Calculated properties

Formula; Symmetry; Case; observed; Functional; Remark; Result
GeSe2Sn; -; isolated sheet, -1% uniaxial strain along the shortest lattice vector; -; DFT-HSE06; doubtful: the k-points may have missed a band edge, or a crossing of bands; calculated Eg 1.44 eV
Hf2O8ScTa; I-4; (001) in-plane biaxial strain of +3%; -; DFT-PBEsol; -; atomic volume 11.2 A^3/atom
SiSn3; P3m1; (0001) in-plane biaxial strain of -2%; -; PBE+D3(BJ); -; "E_strained − E_unstrained 8.538 meV per atom; average in-plane stress (tensile positive) -2.148 GPa"
LiPb; Fd-3m; -; LiPb (R-3m): volume = 22.21 Å³/atom (diffraction); DFT-PBE; -; atomic volume 25.8 A^3/atom
AuCuNa4P2; C2/m; (100) in-plane biaxial strain of +1.5%; -; SevenNet-0 (machine-learned potential); -; "E_strained − E_unstrained 1.536 meV per atom; average in-plane stress (tensile positive) 0.751 GPa"
rock salt ClLi; Fm-3m; -; band gap = 9.5 eV (NaCl structure, approximate value); GW (G₀W₀@LDA); -; calculated minimum direct band gap 9.193 eV
Pd6AlBBi; P-6; -2.4% uniaxial strain along [0001]; -; DFT-r2SCAN; -; atomic volume 15.0 A^3/atom
TiSn2S5Se; P3m1; -; -; DFT-PBE; doubtful; effective mass of electrons 1.00 m_0
AlAs6Ga5; C222; -; -; PET-OMat-S (machine-learned potential); -; bulk modulus 60 GPa
In2SeS; -; sheet; -; PBE+D3; -; effective mass of electrons 0.21 m_0
CrMoO12W2; Imm2; at a pressure of 8 GPa; -; PET-MAD-S 1.6 (machine-learned potential); -; atomic volume 12.9 A^3/atom
GeNi4Si3; R3; -; -; rVV10; -; calculated Eg 0.00 eV